Computed values

Cr4BC (P4/mbm) / SG4 / atomic volume 8.9 Å³ per atom
W2AlC (P63/mmc) / MACE-MPA-0 (machine-learned potential) / atomic volume 13.2 Å³ per atom
Sc4IrCu3 (P4/mmm) / DFT-r2SCAN / atomic volume 16.8 Å³ per atom
layered perovskite Sr2RuO4 / MACE-MPA-0 (machine-learned potential) / atomic volume 14.1 Å³ per atom [experiment: volume = 13.56 Å³/atom (diffraction)]
Li2ZrF6 (P-31m) / PET-OMAD-S (machine-learned potential) / atomic volume 11.0 Å³ per atom [experiment: volume = 11.09 Å³/atom (diffraction)]
Heusler NbCo2Al (Fm-3m), under an applied pressure of 4 GPa / DFT-r2SCAN / atomic volume 12.9 Å³ per atom
C26H26Br2N2S3 (P-1) / rVV10 / atomic volume 10.6 Å³ per atom [experiment: volume = 11.26 Å³/atom (298 K, diffraction)]
Ti3TaCo4Si4 (Pmm2) / MACE-MPA-0 (machine-learned potential) / atomic volume 12.9 Å³ per atom
La2Pt2CuAuZn4 (P-4m2), +1.5% uniaxial strain parallel to [110] / PET-OMAD-S (machine-learned potential) / atomic volume 18.9 Å³ per atom
ReMoSe4 (Cmm2) / r²SCAN+rVV10 / atomic volume 20.9 Å³ per atom
NbSe2 (P6_3mc), -1% uniaxial strain parallel to [11-20] / rev-vdW-DF2 / atomic volume 21.6 Å³ per atom [experiment: unstrained NbSe2 (P-6m2): volume = 22.24 Å³/atom (diffraction)]
Ir7RhNi2 (P3m1) / DFT-PBEsol / atomic volume 13.4 Å³ per atom
SiPd2 (I4/mmm) / WC / atomic volume 13.9 Å³ per atom [experiment: SiPd2 (P-62m): volume = 13.94 Å³/atom (diffraction)]
TaMo2Se2Te4 (P3m1) / r²SCAN+rVV10 / atomic volume 25.2 Å³ per atom
Si3CO8 (C2) / DFT-r2SCAN / atomic volume 14.0 Å³ per atom
RbSmO2 (R-3m), -0.75% uniaxial strain parallel to [0001] / MACE-MPA-0 (machine-learned potential) / atomic volume 18.6 Å³ per atom [experiment: unstrained RbSmO2 (R-3m): volume = 18.23 Å³/atom (diffraction)]
V9Nb4 (R-3m) / DFT-PBEsol / atomic volume 14.6 Å³ per atom
Ta2TiGe3C6 (P3m1) / MACE-MPA-0 (machine-learned potential) / atomic volume 12.9 Å³ per atom
InGa3Sb3As7 (R3m) / DFT-PBEsol / atomic volume 27.3 Å³ per atom
LaAuS2 (Pnnm) / DFT-PBEsol / atomic volume 24.5 Å³ per atom
MoNi4 (I4/m), -1.5% uniaxial strain along [110] / DFT-PBEsol / atomic volume 11.2 Å³ per atom [experiment: unstrained MoNi4 (I4/m): volume = 11.66 Å³/atom (diffraction)]
Ti5Co4Al (P4/mmm) / r²SCAN+rVV10 / atomic volume 13.8 Å³ per atom
MgSn3O4 (P4mm) / r²SCAN+D3(BJ) / atomic volume 17.3 Å³ per atom
Al4GaN4As (I-4m2) / DFT-r2SCAN / atomic volume 12.5 Å³ per atom